{"formula": "PrPt (101) surface", "sg": "Pnma", "xc": "r2SCAN meta-GGA", "work function [eV]": 2.41}
{"formula": "Y11Ga20VO48", "sg": "C2", "xc": "r2SCANh", "theoretical least direct gap [eV]": 3.43, "density [g/cm³]": 5.81}
{"formula": "AgFeO2", "sg": "Pna21", "experiment": "AgFeO2 (3-layer polytype, R-3m): optical gap = 1.82 eV (powder, diffuse reflectance)", "xc": "HSE06 hybrid DFT", "theoretical least direct gap [eV]": 2.44, "theoretical band gap with spin-orbit coupling [eV]": 2.12}
{"formula": "Ti4B2O11", "sg": "P2/c", "xc": "r2SCAN meta-GGA", "net moment [μB/atom]": 0.00}
{"formula": "Ca4BiO6", "sg": "R3", "xc": "r2SCAN+rVV10", "net moment [μB/atom]": 0.00}
{"formula": "NiCu26Ge3", "sg": "Pm", "xc": "DFT (PBEsol)", "shear modulus [GPa]": 50, "Young's modulus [GPa]": 136}
{"formula": "Co21Ge2B6", "sg": "Fm-3m", "xc": "r2SCAN meta-GGA", "volume [Å³/atom]": 9.7}
{"formula": "CaAuH (101) surface", "sg": "Cmcm", "xc": "r2SCAN meta-GGA", "surface energy [J/m2]": 0.57}